DFT results

We ran LDA on Hg2SnSiSb4 (I-4, no. 82) (remark: without LO-TO splitting) and found that its maximum zone-center phonon frequency (no LO-TO splitting) is 318 cm^-1.
We ran r2SCAN on Ca2PF (Pmmn) (remark: without LO-TO splitting) and found that its maximum zone-center phonon frequency (no LO-TO splitting) is 347 cm^-1.
We ran SevenNet-0 (machine-learned potential) on Au2B (P63/mmc, no. 194) (remark: doubtful: it relaxed to a cell whose proportions differ from the given one's by over 8%; without LO-TO splitting) and found that its maximum zone-center phonon frequency (no LO-TO splitting) is 333 cm^-1.
We ran PBEsol on Ta2NbCN2 (Cm, no. 8) (remark: without LO-TO splitting) and found that its maximum zone-center phonon frequency (no LO-TO splitting) is 665 cm^-1.
We ran r2SCAN on HfTaSi2O7 (C2) (remark: without LO-TO splitting) and found that its maximum zone-center phonon frequency (no LO-TO splitting) is 1178 cm^-1.
We ran MACE-MPA-0 (machine-learned potential) on Ir4Ni (Immm, no. 71) (remark: without LO-TO splitting) and found that its maximum zone-center phonon frequency (no LO-TO splitting) is 189 cm^-1.
When CsIrS2 (P-3m1, no. 164) is calculated with r2SCAN+D3(BJ)-ATM (remark: without LO-TO splitting), the maximum zone-center phonon frequency (no LO-TO splitting) is 346 cm^-1.
When Na2LaBiS4 (P2/m, no. 10) (+1.5% strain applied along the [100] axis) is calculated with r2SCAN (remark: without LO-TO splitting), the maximum zone-center phonon frequency (no LO-TO splitting) is 263 cm^-1.
We ran PBEsol on Cu2Pt3 (P-3m1, no. 164) (remark: without LO-TO splitting) and found that its maximum zone-center phonon frequency (no LO-TO splitting) is 255 cm^-1.
When CdHg4SeTe4 (R3m, no. 160) (+3% biaxial strain parallel to (11-20)) is calculated with PBEsol (remark: without LO-TO splitting), the maximum zone-center phonon frequency (no LO-TO splitting) is 165 cm^-1.
When SrMgO2 (P3121, no. 152) is calculated with PBEsol (remark: without LO-TO splitting), the maximum zone-center phonon frequency (no LO-TO splitting) is 640 cm^-1.
As measured, unstrained CuAlS2 (I-42d) has a highest zone-centre phonon of 446 cm⁻¹ (single crystal, 300 K, Raman scattering). When copper aluminium disulphide (P63/mmc, no. 194) (+2.4% strain applied along the [11-20] axis) is calculated with r2SCAN (remark: without LO-TO splitting), the maximum zone-center phonon frequency (no LO-TO splitting) is 496 cm^-1.
We ran PBEsol on Li2BaTiO4 (I-42m, no. 121) (+1.5% strain applied along the [001] axis) (remark: without LO-TO splitting) and found that its maximum zone-center phonon frequency (no LO-TO splitting) is 714 cm^-1.
We ran PET-OMAD-S (machine-learned potential) on AuPd2In (I4/mmm, no. 139) (remark: without LO-TO splitting) and found that its maximum zone-center phonon frequency (no LO-TO splitting) is 184 cm^-1.
We ran r2SCAN on FePtNi10 (C2/m, no. 12) (remark: without LO-TO splitting) and found that its maximum zone-center phonon frequency (no LO-TO splitting) is 287 cm^-1.
When Ag2AlGaSe2Te2 (C2) is calculated with PBEsol (remark: without LO-TO splitting), the maximum zone-center phonon frequency (no LO-TO splitting) is 331 cm^-1.
When NaIrTe2 (P-3m1, no. 164) is calculated with SG4 (remark: without LO-TO splitting), the maximum zone-center phonon frequency (no LO-TO splitting) is 189 cm^-1.
We ran PET-OMat-S (machine-learned potential) on In3GaPSb3 (R3m, no. 160) (remark: without LO-TO splitting) and found that its maximum zone-center phonon frequency (no LO-TO splitting) is 286 cm^-1.
We ran r2SCAN+rVV10 on HfZrSe2Te2 (P3m1, no. 156) (remark: without LO-TO splitting) and found that its maximum zone-center phonon frequency (no LO-TO splitting) is 243 cm^-1.
We ran PET-OMat-S (machine-learned potential) on karelianite (vanadium trioxide) (-1.2% biaxial strain parallel to (10-10)) (remark: without LO-TO splitting) and found that its maximum zone-center phonon frequency (no LO-TO splitting) is 666 cm^-1.
When Ta5Mo (Cmmm, no. 65) is calculated with EAM (force field) (remark: without LO-TO splitting), the maximum zone-center phonon frequency (no LO-TO splitting) is 194 cm^-1.
When HfZr3N4 (Pmmm, no. 47) is calculated with PET-OMAD-S (machine-learned potential) (remark: without LO-TO splitting), the maximum zone-center phonon frequency (no LO-TO splitting) is 545 cm^-1.
When KNa2ZnH5 (Immm, no. 71) is calculated with r2SCAN+D3(BJ)-ATM (remark: without LO-TO splitting), the maximum zone-center phonon frequency (no LO-TO splitting) is 1303 cm^-1.
We ran PBEsol on RbTlO (R3m) (remark: without LO-TO splitting) and found that its maximum zone-center phonon frequency (no LO-TO splitting) is 337 cm^-1.
We ran SevenNet-0 (machine-learned potential) on Ca3AsFBr2 (P4/mmm, no. 123) (remark: without LO-TO splitting) and found that its maximum zone-center phonon frequency (no LO-TO splitting) is 251 cm^-1.
When Ga5NP3As (Imm2, no. 44) is calculated with r2SCAN (remark: without LO-TO splitting), the maximum zone-center phonon frequency (no LO-TO splitting) is 465 cm^-1.
We ran r2SCAN on Ag2ZnSnTe4 (I-4, no. 82) (+2.25% biaxial strain parallel to (001)) (remark: without LO-TO splitting) and found that its maximum zone-center phonon frequency (no LO-TO splitting) is 175 cm^-1.
When Pd3In (Pm-3m) is calculated with AM05 (remark: without LO-TO splitting), the maximum zone-center phonon frequency (no LO-TO splitting) is 209 cm^-1.
We ran vdW-DF on K2HgSe (Fm-3m, no. 225) (remark: without LO-TO splitting) and found that its maximum zone-center phonon frequency (no LO-TO splitting) is 137 cm^-1.
When Li2LaAgI6 (P-3m1, no. 164) is calculated with r2SCAN (remark: without LO-TO splitting), the maximum zone-center phonon frequency (no LO-TO splitting) is 312 cm^-1.
When Cu2ZnSiSe2Te2 (Fmm2, no. 42) is calculated with PET-OMAD-S (machine-learned potential) (remark: without LO-TO splitting), the maximum zone-center phonon frequency (no LO-TO splitting) is 363 cm^-1.
When Ba3HfZrTiO9 (P3m1, no. 156) (+2% biaxial strain parallel to (0001)) is calculated with r2SCAN (remark: without LO-TO splitting), the maximum zone-center phonon frequency (no LO-TO splitting) is 755 cm^-1.